DFT results

We ran r²SCAN on α-NiS and found that its density of states within about 0.2 eV of the Fermi level is 0.631 states/eV per atom and its mean Fermi velocity is 3.467 10⁵ m/s. When Cu3Au-type Pt3In is calculated with rSCAN, the density of states within about 0.2 eV of the Fermi level is 0.715 states/eV per atom and the mean Fermi velocity is 4.180 10⁵ m/s. We ran GGA-PBEsol on tetragonal BaSr2Sn3O9 (space group P4/mmm) (-1.6% biaxial strain in the (001) plane) and found that its hole mass (harmonic mean over directions) is 1.358 m_e, its energy relative to the unstrained cell is 8.130 meV/atom and its mean in-plane stress, positive in tension is -5.879 GPa. When orthorhombic V2Nb3CN4 (space group Immm) is calculated with GGA-PBE, the density of states within about 0.2 eV of the Fermi level is 0.509 states/eV per atom. When MoP (space group P-6m2) (-1.6% uniaxial strain along [0001]) is calculated with SevenNet-0 (machine-learned potential) (remark: without LO-TO splitting), the highest zone-center phonon frequency is 336 cm-1. When unstrained MoP (P-6m2) is measured, the highest zone-centre phonon is 409 cm⁻¹ (single crystal, Raman at room temperature). When rhombohedral Zn3TeO6 (space group R3) (-2.4% biaxial strain in the (0001) plane) is calculated with GGA-PBEsol, the strain normal to the (0001) plane is 2.278 %. When orthorhombic AlPb2NbO6 (space group Pmm2) is calculated with SevenNet-0+D3(BJ) (machine-learned potential), the volume is 12.6 Å³/atom. When tetragonal InGaSe3 (space group I4/mcm) is calculated with GGA-PBEsol, the volume is 23.2 Å³/atom. When hexagonal CrTe is calculated with GGA-PBE (remark: not the ground state), the volume is 22.2 Å³/atom. Experimentally, it has a volume of 21.31 Å³/atom (diffraction). We ran GGA-PBEsol on orthorhombic Ti2Nb3CN4 (space group Immm) (+1.2% biaxial strain in the (010) plane) and found that its volume is 10.3 Å³/atom. We ran HSEsol on Pb3ZrTi2O9 (space group Pmm2) (+1% biaxial strain in the (001) plane) and found that its computed band gap is 3.31 eV. When tetragonal RbNaPb2Cl6 (space group P4/mmm) (at 3 GPa) is calculated with MACE-MPA-0 (machine-learned potential), the volume is 32.7 Å³/atom. We ran PBEsol+D3(BJ)-ATM on tetragonal NaMgBi (space group P4/nmm) and found that its elastic constant C33 is 53.47 GPa, its elastic constant C44 is 9.42 GPa, its Poisson's ratio (Hill average) is 0.284, its longitudinal speed of sound in a polycrystal is 3.051 km/s, its transverse speed of sound in a polycrystal is 1.676 km/s and its elastic Debye temperature is 185.7 K. When CuAu-ordered InGaP2 (space group P-4m2) (-1% biaxial strain in the (001) plane) is calculated with GFN1-xTB (tight binding), the energy relative to the unstrained cell is 1.473 meV/atom and the mean in-plane stress, positive in tension is -0.991 GPa. We ran SCAN on calcite CaCO3 (remark: doubtful: it includes the strain energy of another functional's geometry) and found that its energy relative to the Pnma structure is -12.14 meV/atom. We ran SevenNet-0 (machine-learned potential) on Hf2Ti2TaN5 (space group R3m) and found that its formation energy is -1.62 eV/atom. When orthorhombic BC2N (space group Pmm2) is calculated with MACE-MPA-0 (machine-learned potential), the volume is 6.0 Å³/atom. We ran PW91 on AuInSi (space group I4mm) and found that its volume is 20.6 Å³/atom. When HfZrW4 (space group F-43m) (+1.5% biaxial strain in the (001) plane) is calculated with GGA-PBE, the volume is 18.8 Å³/atom. We ran GGA-PBE on orthorhombic YTiFe11C (space group Imm2) and found that its largest spin moment on one atom is 2.560 μB. We ran vdW-DF2 on trigonal Mo2SeTe3 (space group P3m1) (+1% uniaxial strain along [0001]) and found that its computed band gap is 0.50 eV. We ran GGA-PBE on monoclinic Mg3Be3Zn2S8 (space group C2/m) and found that its hole mass (harmonic mean over directions) is 0.802 m_e. We ran GGA-PBE on monoclinic Ni4SiGe3 (space group Pm) (+1% uniaxial strain along [010]) and found that its volume is 13.5 Å³/atom. We ran GFN1-xTB (tight binding) on rhombohedral Al4Ga3P5As2 (space group R3m) and found that its volume is 22.1 Å³/atom.